Calculated properties

Mg<sub>4</sub>CoNi<sub>2</sub>C<sub>5</sub> [P-1, #2], (10-1) surface plane / r2SCAN+rVV10 / surface energy per unit area 1.02 J/m²
Li<sub>2</sub>SnGeS<sub>4</sub> [I-42m, #121] / G0W0 with spin-orbit coupling / theoretical band-gap energy 2.54 eV
BaTe2O6 [Cmcm] / r2SCAN meta-GGA / bulk modulus 87 GPa; vs experimental value: bulk modulus = 88 GPa (synchrotron X-ray diffraction in a diamond-anvil cell)
Cu2ZnGeSe2S2 [Pmn21] / r2SCANh, of the electrons alone, at long wavelengths / double refraction 0.055 / refractive index n 2.730